DFT results

Compound; Space group; Case; Functional; Remark; Result; measured
ordered Cs₀.₂₅Rb₀.₂₅K₀.₅CaAs; I4mm, tetragonal; -; DFT (r2SCAN); -; energy of formation -1.0 eV per atom; -
TaSSe; -; sheet; DFT (r2SCAN); doubtful; work function 5.9 eV; -
Cr₂N; Pbcn, orthorhombic; -; OFR2; -; volume 9 Å³ per atom; Cr2N (P-31m): volume 9.97 Å³/atom (diffraction)
PtHfTe₄; P2/m, monoclinic; -; rev-vdW-DF2; -; volume 28 Å³ per atom; -
Rh₇V; P-6m2, hexagonal; same cell size and shape as VCo₇; DFT (r2SCAN); -; theoretical band gap 0.0 eV; -
ordered RbPbAs₀.₅P₀.₅; R3m, rhombohedral; -; hybrid DFT (HSE06); -; mean electron mass 0.21 electron masses; -
SiBr4; I-43m; at 2 GPa; r²SCAN+D3(BJ); -; volume 32 Å³ per atom; SiBr4 (P21/c) at ambient pressure: volume 33.91 Å³/atom (147 K, diffraction)
NbTlK₂O₄; I-42m, tetragonal; -; DFT (PBEsol); doubtful; mean electron mass 1.08 electron masses; -
RuCuSr₃O₆; C2/c, monoclinic; -; SOGGA; -; theoretical band gap 0.0 eV; -
SnHgSeTe; Amm2, orthorhombic; -; LDA (VWN); -; density of states within about 0.2 eV of the Fermi level 0.385 states/eV per atom; -
AlBrI2; P-1; at 4 GPa; HSE06+D3; -; "longest distance from Br to its first shell of neighbours 2.244 Å; change in volume -27.12 %"; -
Co₂C; Pbcn, orthorhombic; -; SevenNet-l3i5 (machine-learned potential); -; bulk modulus 249 GPa; -
WNb₂Hf₂C₅; R3m, rhombohedral; R3m chemical order, 20% hetero-pairs; DFT (PBEsol); -; density of states within about 0.4 eV of the Fermi level 0.288 states/eV per atom; -
Si; Ia-3; -; DFT (r2SCAN); -; volume 18 Å³ per atom; volume 18.26 Å³/atom (diffraction)
CuCoTi₄; P4/mmm, tetragonal; -; MACE-MPA-0 (machine-learned potential); -; bulk modulus 155 GPa; -
RuV₅Si₂; P-4m2, tetragonal; -; hybrid DFT (HSE06); -; density of states within about 0.2 eV of the Fermi level 0.361 states/eV per atom; -